Hg(SCN)2 (C2/m): theory against experiment

Formation energy: calculated: rev-vdW-DF2 0.253 eV/atom; r²SCAN+D3(BJ) 0.212 eV/atom; SevenNet-l3i5+D3(BJ) (machine-learned potential) 0.219 eV/atom; r²SCAN+rVV10 0.285 eV/atom; optB86b-vdW 0.303 eV/atom; r²SCAN 0.285 eV/atom; r²SCAN+D4 0.214 eV/atom | experiment: 48 kcal/mol, or 0.297 eV/atom (formation enthalpy, thiocyanate, single crystal)
Density: calculated: optB86b-vdW 3.83 g/cm³; HSE06+D3 3.631 g/cm³; r²SCAN 3.65 g/cm³; r²SCAN+D4 3.84 g/cm³; r²SCAN+rVV10 3.93 g/cm³ | experiment: 3.71 g/cm³ (monoclinic, 298 K); 3.7 g/cm³; 3.73 g/cm³ (monoclinic)
Highest zone-center phonon (calculated without LO-TO splitting): calculated: r²SCAN+rVV10 2133 cm⁻¹; r²SCAN+D4 2140 cm⁻¹; optPBE-vdW 2102 cm⁻¹; HSE06+D3 2235 cm⁻¹; r²SCAN 2141 cm⁻¹; r²SCAN+D3(BJ) 2143 cm⁻¹; rVV10 2064 cm⁻¹; PET-OMAD-S+D3(BJ) (machine-learned potential) 2094 cm⁻¹; LDA 2106 cm⁻¹ | experiment: 2112 cm⁻¹ (Raman spectroscopy)
Volume: calculated: optPBE-vdW 20.78 Å³/atom; r²SCAN 20.61 Å³/atom; r²SCAN+rVV10 19.12 Å³/atom; r²SCAN+D3(BJ) 19.28 Å³/atom; r²SCAN+D4 19.45 Å³/atom; optB86b-vdW 19.63 Å³/atom; SevenNet-l3i5+D3(BJ) (machine-learned potential) 19.03 Å³/atom; rev-vdW-DF2 19.52 Å³/atom; r²SCAN+rVV10+SOC 19.13 Å³/atom; HSE06+D3 20.66 Å³/atom; PET-OMAD-S+D3(BJ) (machine-learned potential) 18.18 Å³/atom; LDA 17.03 Å³/atom; rVV10 19.72 Å³/atom | experiment: 20.12 Å³/atom (diffraction)